Simulation summary

Hf2PtNiGe2 [P-4m2] | GGA-PBEsol (remark: without LO-TO splitting) | highest optical phonon frequency at Γ 242 cm⁻¹
ordered BeHgS0.5Te1.5 [Pmm2, No. 25], -1% biaxial strain in the (001) plane | r²SCAN (remark: without LO-TO splitting) | highest optical phonon frequency at Γ 493 cm⁻¹
Pt4ZnCuAl2 [Cmmm] | HSEsol (remark: without LO-TO splitting) | highest optical phonon frequency at Γ 325 cm⁻¹
t-hafnia, at 7.5 GPa | PET-OMAD-S (machine-learned potential) (remark: without LO-TO splitting) | highest optical phonon frequency at Γ 681 cm⁻¹ [measured: HfO2 (P21/c) at ambient pressure: highest zone-centre phonon 773 cm⁻¹ (Raman scattering)]
In2Si2S3O3 [P1, No. 1], +2% uniaxial strain along [001], other dimensions held | GGA-PBEsol (remark: without LO-TO splitting) | highest optical phonon frequency at Γ 843 cm⁻¹
InB3Sb2As2 [Amm2, No. 38] | MACE-MPA-0 (machine-learned potential) (remark: without LO-TO splitting) | highest optical phonon frequency at Γ 453 cm⁻¹
ordered RhZn0.5Mg0.5 [P4/mmm, No. 123] | MACE-MPA-0 (machine-learned potential) (remark: without LO-TO splitting) | highest optical phonon frequency at Γ 275 cm⁻¹
BeSe (beryllium selenide) [P42/mnm, No. 136] | r²SCAN (remark: without LO-TO splitting) | highest optical phonon frequency at Γ 566 cm⁻¹ [measured: BeSe (F-43m): highest zone-centre phonon 501 cm⁻¹ (film, Raman scattering)]
Ga2AlLaO6 [R-3, No. 148] | GGA-PBEsol (remark: without LO-TO splitting) | highest optical phonon frequency at Γ 635 cm⁻¹
Ru3Ti [P63/mmc, No. 194] | GGA-PBEsol (remark: without LO-TO splitting) | highest optical phonon frequency at Γ 252 cm⁻¹
AlSr2O4 [I4/mmm, No. 139] | HSE06 (remark: without LO-TO splitting) | highest optical phonon frequency at Γ 601 cm⁻¹
V2Mn [I4/mmm] | PET-OMat-S (machine-learned potential) (remark: without LO-TO splitting) | highest optical phonon frequency at Γ 357 cm⁻¹
ZnAg2Au [I4/mmm, No. 139] | PET-OMAD-S (machine-learned potential) (remark: without LO-TO splitting) | highest optical phonon frequency at Γ 165 cm⁻¹
Y2SiSe [P4/mmm] | HSEsol (remark: without LO-TO splitting) | highest optical phonon frequency at Γ 291 cm⁻¹
FeV3 [Pm-3n, No. 223], -0.75% biaxial strain in the (001) plane | PET-OMat-S (machine-learned potential) (remark: without LO-TO splitting) | highest optical phonon frequency at Γ 367 cm⁻¹
ZrNiCuSi2 [I-4m2], -1.2% uniaxial strain along [100] | SevenNet-l3i5 (machine-learned potential) (remark: without LO-TO splitting) | highest optical phonon frequency at Γ 496 cm⁻¹
Al2CO (aluminum monoxycarbide) [R-3m, No. 166], +1% biaxial strain in the (11-20) plane | MACE-MPA-0 (machine-learned potential) (remark: without LO-TO splitting) | highest optical phonon frequency at Γ 651 cm⁻¹
KYF4 (potassium yttrium tetrafluoride) [P4/mmm, No. 123] | GGA-PBEsol (remark: without LO-TO splitting) | highest optical phonon frequency at Γ 410 cm⁻¹
NiCo2Nb [P4/mmm, No. 123] | GGA-PBEsol (remark: without LO-TO splitting) | highest optical phonon frequency at Γ 269 cm⁻¹
AlGa5Sb6 [P3m1, No. 156] | r²SCAN (remark: without LO-TO splitting) | highest optical phonon frequency at Γ 326 cm⁻¹
IrCu8 [I4/mmm], +1.5% uniaxial strain along [110], other dimensions held | r²SCAN (remark: without LO-TO splitting) | highest optical phonon frequency at Γ 232 cm⁻¹
ordered Ga0.5Al0.5P0.75Sb0.25 [Amm2, No. 38] | r²SCAN (remark: without LO-TO splitting) | highest optical phonon frequency at Γ 416 cm⁻¹
FePtNi [I4mm] | GGA-PBEsol (remark: without LO-TO splitting) | highest optical phonon frequency at Γ 285 cm⁻¹
CuPdSr2 [R3m, No. 160], -3% biaxial strain in the (11-20) plane | GGA-PBEsol (remark: without LO-TO splitting) | highest optical phonon frequency at Γ 210 cm⁻¹